{"compound": "C15 V₂Ta", "method": "r2SCANh", "volume [Å³/atom]": 14.8, "lab value": "volume = 15.29 Å³/atom (diffraction)"}
{"compound": "Cu2MnIn", "space_group": "Fm-3m", "method": "LDA", "volume [Å³/atom]": 13.5, "lab value": "volume = 14.80 Å³/atom (diffraction)"}
{"compound": "SnZrS₃", "space_group": "Pnma, No. 62", "method": "HSE06+D3", "volume [Å³/atom]": 22.5, "lab value": "volume = 23.63 Å³/atom (295 K, diffraction)"}
{"compound": "Tl₆SI₄", "space_group": "P4/mnc, No. 128", "method": "r2SCANh", "volume [Å³/atom]": 39.0, "lab value": "volume = 36.69 Å³/atom (293 K, diffraction)"}
{"compound": "MnV2O4", "space_group": "Fd-3m", "method": "r²SCAN", "volume [Å³/atom]": 10.8, "lab value": "volume = 11.04 Å³/atom (diffraction)"}
{"compound": "Cs2HgSe2", "space_group": "Pbam", "method": "r²SCAN", "volume [Å³/atom]": 41.8, "lab value": "volume = 39.83 Å³/atom (100 K, diffraction)"}
{"compound": "monoclinic potassium lutetium tungstate", "method": "BLYP", "volume [Å³/atom]": 13.9, "lab value": "volume = 12.85 Å³/atom (293 K, diffraction)"}
{"compound": "hcp Tb", "space_group": "P63/mmc", "method": "HSE06", "volume [Å³/atom]": 33.7, "lab value": "volume = 31.97 Å³/atom (diffraction)"}
{"compound": "cotunnite (lead chloride)", "method": "HSE06+D3", "volume [Å³/atom]": 25.5, "lab value": "volume = 25.91 Å³/atom (diffraction)"}
{"compound": "orthorhombic dicalcium germanide", "method": "revPBE+D3", "volume [Å³/atom]": 26.4, "lab value": "Ca2Ge (P63mc): volume = 31.39 Å³/atom (diffraction)"}
{"compound": "cubic La2O3", "space_group": "Ia-3", "method": "PBE", "volume [Å³/atom]": 18.5, "lab value": "volume = 18.62 Å³/atom (diffraction)"}
{"compound": "delafossite silver gallium oxide", "space_group": "R3̄m, No. 166", "method": "revPBE", "volume [Å³/atom]": 12.8, "lab value": "AgGaO2 (Pna21): volume = 13.59 Å³/atom (293 K, diffraction)"}
{"compound": "CsCl-type AuTm", "space_group": "Pm3̄m, No. 221", "method": "BEEF-vdW", "volume [Å³/atom]": 22.8, "lab value": "volume = 21.73 Å³/atom (diffraction)"}
{"compound": "trirutile magnesium tantalate", "method": "BLYP", "volume [Å³/atom]": 12.0, "lab value": "volume = 11.38 Å³/atom (diffraction)"}
{"compound": "omeiite (OsAs₂)", "method": "SCAN", "volume [Å³/atom]": 16.8, "lab value": "volume = 16.82 Å³/atom (diffraction)"}
{"compound": "diniobium carbide", "space_group": "Pnma, No. 62", "method": "HSEsol", "volume [Å³/atom]": 13.6}
{"compound": "PtMo", "space_group": "Pmma, No. 51", "method": "AM05", "volume [Å³/atom]": 14.8}
{"compound": "rock-salt calcium selenide", "space_group": "Fm3̄m, No. 225", "method": "PET-OMATPES (a learned potential that was trained on r2SCAN), at its own relaxed structure and not DFT's", "volume [Å³/atom]": 26.2}
{"compound": "AlRe₂", "space_group": "I4/mmm, No. 139", "method": "PBE0", "volume [Å³/atom]": 14.1}
{"compound": "thallium(I) telluride", "space_group": "C2/c, No. 15", "method": "HSEsol", "volume [Å³/atom]": 32.5, "lab value": "volume = 32.68 Å³/atom (293 K, diffraction)"}
{"compound": "cobalt triphosphide skutterudite", "method": "r²SCAN", "volume [Å³/atom]": 14.2, "lab value": "volume = 14.33 Å³/atom (diffraction)"}
{"compound": "Tb4GaSbS9", "space_group": "Aea2", "method": "rVV10", "volume [Å³/atom]": 22.6, "lab value": "volume = 21.94 Å³/atom (293 K, diffraction)"}
{"compound": "ottemannite tin sesquisulfide", "method": "r2SCAN0", "volume [Å³/atom]": 24.9, "lab value": "volume = 23.34 Å³/atom (diffraction)"}
{"compound": "LuCo3B2", "space_group": "P6/mmm", "method": "AM05", "volume [Å³/atom]": 10.3, "lab value": "volume = 10.77 Å³/atom (diffraction)"}
{"compound": "C14 Fe₂Sc", "method": "HSEsol", "volume [Å³/atom]": 15.1, "lab value": "Fe2Sc (Fd-3m): volume = 14.53 Å³/atom (diffraction)"}
{"compound": "rock-salt titanium carbide", "method": "r²SCAN", "volume [Å³/atom]": 10.2, "lab value": "volume = 10.13 Å³/atom (diffraction)"}
{"compound": "Cu3Au-type Cu₃Pd", "method": "PET-MAD (a learned potential that was trained on r2SCAN), at its own relaxed structure and not DFT's", "volume [Å³/atom]": 12.4, "lab value": "volume = 12.56 Å³/atom (diffraction)"}
{"compound": "hcp magnesium", "method": "r2SCAN+rVV10", "volume [Å³/atom]": 22.5, "lab value": "volume = 23.79 Å³/atom (diffraction)"}
{"compound": "Rh2FeSn", "space_group": "I4/mmm", "method": "B3LYP", "volume [Å³/atom]": 15.6}
{"compound": "c-zirconium(IV) nitride", "method": "vdW-DF2", "volume [Å³/atom]": 12.1, "lab value": "volume = 10.94 Å³/atom (diffraction)"}
{"compound": "rutile-type nickel fluoride", "method": "LAK", "volume [Å³/atom]": 11.3, "lab value": "volume = 11.11 Å³/atom (diffraction)"}
{"compound": "barium magnesium tantalate", "space_group": "P3̄m1, No. 164", "method": "HSE06", "volume [Å³/atom]": 13.7, "lab value": "volume = 13.65 Å³/atom (diffraction)"}